Simulation summary

1. TaPd (P4/nmm), Sb substituting for Ta, 1 in 16: DFT-r2SCAN unit cell dimension a 3.287 Å, unit-cell parameter c 6.084 Å, average distance from the impurity site to the 14 nearest atoms 3.002 Å, relative change in volume per atom 0.257 %
2. β-molybdenum disilicide (P6222), Br_Si center, 1 of 18 replaced: DFT-r2SCAN unit cell dimension a 4.609 Å, unit-cell parameter c 6.684 Å, average distance from the impurity site to the 10 nearest atoms 2.725 Å, relative change in volume per atom 2.865 %
3. ordered ZrS1.5Se0.5 (C2/m): HSE06+D3 unit cell dimension a 16.16 Å, b 3.694 Å, unit-cell parameter c 12.77 Å, calculated density 4.023 g/cm3, average nearest-neighbor distance 2.566 Å, interaxial angle β in the conventional cell 129.2 °
4. In7PAs4Sb2 (P1): DFT-r2SCAN unit cell dimension a 4.388 Å, b 9.796 Å, unit-cell parameter c 10.76 Å
5. Mg2CdTe3 (Cc): DFT-HSE06 unit cell dimension a 7.955 Å, b 13.78 Å, unit-cell parameter c 7.960 Å, calculated density 4.393 g/cm3, average nearest-neighbor distance 2.805 Å, interaxial angle β in the conventional cell 109.5 °
6. C49 HfSi2 (Cmcm): DFT-r2SCAN unit cell dimension a 3.656 Å, b 14.59 Å, unit-cell parameter c 3.642 Å [measured: a = 3.677, b = 14.55, c = 3.649 Å (X-ray diffraction, on the paper's own axes)]
7. PdGeS3 (C2/m): r2SCAN+rVV10 unit cell dimension a 14.18 Å, b 3.463 Å, unit-cell parameter c 9.102 Å, interaxial angle β in the conventional cell 106.8 ° [measured: a = 14.217, b = 3.453, c = 9.079 Å (cell quoted from ICSD entry 408505, on the paper's own axes)]
8. Hg2SiTe4 (I-4), Au_Hg center (site 2 of 2), 1 of 10 replaced: DFT-r2SCAN unit cell dimension a 6.106 Å, unit-cell parameter c 12.27 Å, average distance from the impurity site to the 4 nearest atoms 2.737 Å, relative change in volume per atom -1.077 %
9. ScAs3S6 (P21/m), Cl_S center (site 2 of 6), 1 of 24 replaced: r2SCAN+D3(BJ) unit cell dimension a 10.76 Å, b 3.591 Å, unit-cell parameter c 11.36 Å, average distance from the impurity site to the 2 nearest atoms 2.568 Å, relative change in volume per atom 0.861 %
10. Mg2SnZnO4 (Pm), Ga substituting for Sn, 1 in 4: DFT-r2SCAN unit cell dimension a 5.468 Å, b 3.325 Å, unit-cell parameter c 5.861 Å, average distance from the impurity site to the 4 nearest atoms 1.920 Å, relative change in volume per atom -1.039 %
11. AlGa3BAs5 (Imm2), Pb_Al center, 1 of 5 replaced: DFT-r2SCAN unit cell dimension a 3.891 Å, b 3.901 Å, unit-cell parameter c 27.91 Å, average distance from the impurity site to the 4 nearest atoms 2.658 Å, relative change in volume per atom 1.573 %
12. L12 PtNi3 (Pm-3m), Mo substituting for Pt, 1 in 8: DFT-r2SCAN unit cell dimension a 3.619 Å, average distance from the impurity site to the 12 nearest atoms 2.533 Å, relative change in volume per atom -0.318 %